Computed values

Task: estimate the r²SCAN result for the (010) surface of NaCdSb in Pnma (11.8 Å film).
Answer: surface formation energy 0.43 J/m2

Task: estimate the GGA-PBE result for Cs2AgTiF6 in Fm-3m.
Answer: magnetic moment per atom 0.10 μ_B/atom

Task: estimate the DFT-LDA result for the (100) surface of cesium lead tribromide (CsPbBr3) in I4/mcm, tetragonal (16.6 Å film).
Answer: calculated Eg (direct) 2.148 eV

Q: What does GGA-PBEsol give for V_Ag^{×} in face-centered cubic elemental silver (27-atom cell, from the pure elements)?
A: The defect formation enthalpy ΔHf is 0.87 eV.
When Ag (Fm-3m) is measured, the vacancy formation energy is 1.1 eV (average of experimental values).

Task: estimate the WC result for a (010)-oriented TiMo surface in Cmmm, orthorhombic (11.5 Å film).
Answer: calculated band gap 0.00 eV

Q: What does GGA-PBEsol give for V4GaS8 in F-43m, cubic?
A: The magnetic moment per atom is 0.36 μ_B/atom.
When it is measured, the saturation moment per atom is 0.062 μB.

Task: estimate the rVV10 result for a neutral Nb vacancy in NbMoTe4 in P-6m2 (24-atom cell, from the pure elements).
Answer: defect formation enthalpy ΔHf 2.18 eV

Task: estimate the vdW-DF-C09 result for the (100) surface of chromium tantalate (CrTaO4) in Cmmm, orthorhombic (12.9 Å film).
Answer: magnetic moment per atom 0.48 μ_B/atom

Q: What does r²SCAN+D3(BJ) give for a freestanding sheet of ordered HfS0.5Se1.5 in Pm, monoclinic (3 layers)?
A: The hole effective mass (harmonic mean over directions) is 0.211 mₑ.

Q: What does PET-OMAD-S (machine-learned potential) give for NaGeSiN3 in Cm, monoclinic?
A: The formation energy is -0.75 eV atom⁻¹.

Task: estimate the optB88-vdW result for Ag3CuAu2In2 in Pmm2.
Answer: formation energy 0.07 eV atom⁻¹

Task: estimate the GGA-PBEsol result for a (11-20)-oriented GaAl2P3 surface in P3m1, trigonal (3.9 Å film).
Answer: mean nearest-neighbor separation 2.288 angstrom, film thickness measured between the outermost atomic centers 2.336 angstrom and shortest nearest-neighbor distance 2.280 angstrom

Q: What does GGA-PBEsol give for a neutral Zr vacancy in cubic BaZrO3 in Pm-3m (35-atom cell)?
A: The average outward displacement of the defect's nearest neighbors is 0.120 angstrom and the maximum host-atom displacement is 0.273 angstrom.

Q: What does DFT-LDA give for the (100) surface of HfZrO4 in Pmmn (7.1 Å film)?
A: The CBM depth below vacuum is 2.67 eV.

Task: estimate the MACE-MPA-0 (machine-learned potential) result for Al_Si in MoGeSi in I4mm, tetragonal (1 in 9).
Answer: substitutional energy 0.02 eV

Q: What does rVV10 give for the (10-11) surface of dimolybdenum nitride (Mo2N) in R-3m, rhombohedral (12.3 Å film)?
A: The average DOS within approximately ±0.2 eV of the Fermi level is 0.635 states/eV per atom.

Q: What does GGA-PBE give for V_Sn^{×} in TaSiCSn in Pmm2, orthorhombic (32-atom cell)?
A: The average outward displacement of the defect's nearest neighbors is -0.505 angstrom and the maximum host-atom displacement is 1.507 angstrom.

Q: What does vdW-DF give for H_i^{×} in anti-rutile dititanium nitride (24-atom cell, Ti-rich) (remark: doubtful: it includes the strain energy of another functional's geometry)?
A: The defect formation enthalpy ΔHf is -0.41 eV.

Task: estimate the r²SCAN result for V_N^{×} (site 1 of 2) in In5AlN2Sb4 in Pm, monoclinic (24-atom cell).
Answer: average outward displacement of the defect's nearest neighbors -0.089 angstrom and maximum host-atom displacement 0.354 angstrom

Q: What does HSE give for a (11-20)-oriented wurtzite magnesium telluride surface (20.5 Å film)?
A: The CBM depth below vacuum is 3.05 eV.

Q: What does GGA-PBEsol give for ScBiAl2O6 in R3, rhombohedral?
A: The formation energy is -2.75 eV atom⁻¹.

Q: What does DFT-LDA give for the (100) surface of titanium monosilicide (TiSi) in Cmmm, orthorhombic (9.0 Å film)?
A: The work function φ is 4.10 eV.

Task: estimate the GGA-PBEsol result for C substituting for N (next to 2 In and 4 Sc) in Sc4InN5 in C2/m (1 in 15).
Answer: calculated largest Eg near the Fermi energy 0.487 eV and calculated energy gap between occupied and unoccupied states 0.000 eV

Q: What does GGA-PBEsol give for N_O (site 3 of 3) in silicon dioxide (SiO2) in Ima2, orthorhombic (12.5% N)?
A: The calculated largest Eg near the Fermi energy is 4.122 eV and the calculated energy gap between occupied and unoccupied states is 0.636 eV.
In the lab, SiO2 (P3221) shows an optical gap of 8.5 eV (the onset of absorption, not the exciton's peak, at 80 K, by optical absorption, on a single crystal).

Task: estimate the PBE+D3(BJ) result for Cl_S (site 4 of 5) in ordered WS1.25Se0.75 in P3m1, trigonal (1 in 15).
Answer: substitutional energy 1.67 eV

Task: estimate the MS2 result for Lu4Al3GaO12 in R3, rhombohedral.
Answer: electron band mass 0.39 mₑ

Task: estimate the HSE result for Ba2SbVO6 in P4/mmm, tetragonal.
Answer: largest on-site spin moment 1.377 Bohr magnetons

Task: estimate the GGA-PBEsol result for P substituting for Se in NaInSe2 in R-3m (1 in 14).
Answer: lattice parameter a 3.940 angstrom, unit cell dimension c 21.05 angstrom, mean distance between the dopant and its 6 nearest neighbours 2.816 angstrom and ΔV/V (per-atom volumes) -0.494 %

Task: estimate the r²SCAN result for V_Mo^{×} in WMoN in I-4m2, tetragonal (30-atom cell).
Answer: average outward displacement of the defect's nearest neighbors -0.040 angstrom and maximum host-atom displacement 0.191 angstrom

Task: estimate the GGA-PBE result for the (11-20) surface of SrAlGeH in P3m1 (8.5 Å film).
Answer: ionization potential 3.95 eV

Task: estimate the HSE06@PBE result for the (001) surface of strontium zinc oxide (SrZnO2) in Pnma, orthorhombic (16.9 Å film).
Answer: calculated band gap 3.69 eV
In the lab, SrZnO2 (Pnma) shows a band gap of 3.95 eV (nanostructure, optical absorption edge).

Task: estimate the GGA-PBE result for V_O^{×} (site 1 of 2) in In2GaAlO6 in R3, rhombohedral (40-atom cell, from the pure elements).
Answer: defect formation enthalpy ΔHf 4.34 eV